First-principles data

Formula & Symmetry & Case & Theory & Atomic volume [Å^3/atom] & experiment \\
\hline
Ga$_2$CrMn & Fm-3m, cubic & - & MACE-MPA-0 (machine-learned potential) & 14.2 & - \\
Ni$_3$S$_2$ & R32, rhombohedral & - & MS2 & 13.0 & volume = 13.50 Å³/atom (diffraction) \\
ordered Zr$_{0.75}$Ti$_{0.25}$Si & Pm, monoclinic & uniaxial [010] strain of -1% & r2SCAN & 16.9 & - \\
rock-salt NbC & Fm-3m & - & PBE & 11.2 & volume = 11.16 Å³/atom (diffraction) \\
CdHgZn2S4 & Cm & - & vdW-DF & 25.0 & - \\
vacancy-ordered double perovskite Rb$_2$TeCl$_6$ & - & ε$_{biax}$ = -2.4% in the (001) plane & AM05 & 31.4 & unstrained Rb2TeCl6 (Fm-3m): volume = 29.77 Å³/atom (diffraction) \\
Al$_2$InScN$_4$ & P4/mmm, tetragonal & - & PBEsol & 10.3 & - \\
AlCu$_3$V$_3$O$_8$ & C2/m, monoclinic & - & PBE+U & 13.8 & - \\
rock-salt SnS & Fm-3m & - & LDA & 23.3 & volume = 24.39 Å³/atom (diffraction) \\
NbTiGe$_2$Si$_2$ & F222, orthorhombic & uniaxial [010] strain of -2% & PBEsol & 14.6 & - \\
AlCu$_3$ & Pmmm, orthorhombic & - & r2SCAN & 12.2 & - \\
AgLi$_3$Nd$_2$ & R-3m, rhombohedral & - & PBEsol & 22.1 & - \\